Calculations on Ra2LiPO2N2 (space group Cmc21, no. 36) with r2SCAN+rVV10 yield a mean atomic volume of 15.6 A^3/atom.
Calculations on Al7NaO2N6 (space group P2/m, no. 10) with r²SCAN yield an enthalpy of formation of -1.88 eV/atom.
Calculations on W2NiPt3 (space group Pmmm) with r²SCAN yield an enthalpy of formation of -0.27 eV/atom.
With HSE, we obtain for PbNb2Mo4S12 (space group Pnnm) a calculated energy gap including spin-orbit interaction of 1.14 eV.
Calculations on Na2B5C2N3 (space group C2221, no. 20) with r2SCANh yield a mean atomic volume of 10.8 A^3/atom.
Calculations on Sc3Rb4O6 (space group P-3m1, no. 164) with r2SCAN+rVV10 yield a net spin moment of 0.00 μB per atom.
With r²SCAN, we obtain for the (001) surface of BaSc4RuIr3 (space group P4/nmm) a workfunction of 2.30 eV.
With HSE, we obtain for WO2Cl2 (space group Cc, no. 9) a calculated minimum direct energy gap of 3.25 eV and a calculated energy gap including spin-orbit interaction of 3.18 eV. When it is measured, the band gap is 2.8 eV (UV-vis diffuse reflectance).
Calculations on ZnIr2Mg2 (space group Immm, no. 71) with r²SCAN (remark: the magnetic order is undecided) yield a net spin moment of 0.00 μB per atom.
With r2SCAN+U+rVV10, we obtain for MoMn5O13 (space group P-3, no. 147) (remark: the magnetic order is undecided) a largest atomic magnetic moment of 2.71 μB, a Js of 0.74 T and a FM stabilisation energy against the most favourable competing order of 0.0 meV per magnetic atom.
Calculations on Li5MgSbSe2 (space group Imm2) with r2SCAN+rVV10 yield an enthalpy of formation of -1.13 eV/atom.
Calculations on Be2RaAs2 (space group P-3m1, no. 164) with r²SCAN yield a theoretical density of 6.05 g cm⁻³, a signed distance to the hull of all other phases (positive above) of 152 meV atom⁻¹ and an E_coh per atom of 3.52 eV/atom.
With r2SCAN+U, we obtain for NiMgSi2O6 (space group P21/c, no. 14) a mean atomic volume of 10.3 A^3/atom.
Calculations on BeZnGeSiN4 (space group Pmc21, no. 26) with HSE yield a calculated minimum direct energy gap of 4.31 eV, a theoretical density of 4.94 g cm⁻³ and a signed distance to the hull of all other phases (positive above) of 48 meV atom⁻¹.
Calculations on γ-SnCsBr3 with r2SCAN+rVV10 yield a theoretical density of 4.30 g cm⁻³, a signed distance to the hull of all other phases (positive above) of 0 meV atom⁻¹ and an E_coh per atom of 3.09 eV/atom.
Calculations on the (01-11) surface of BaCa2N2 (space group P-3m1) with r²SCAN yield a surface energy γ of 0.55 J m⁻².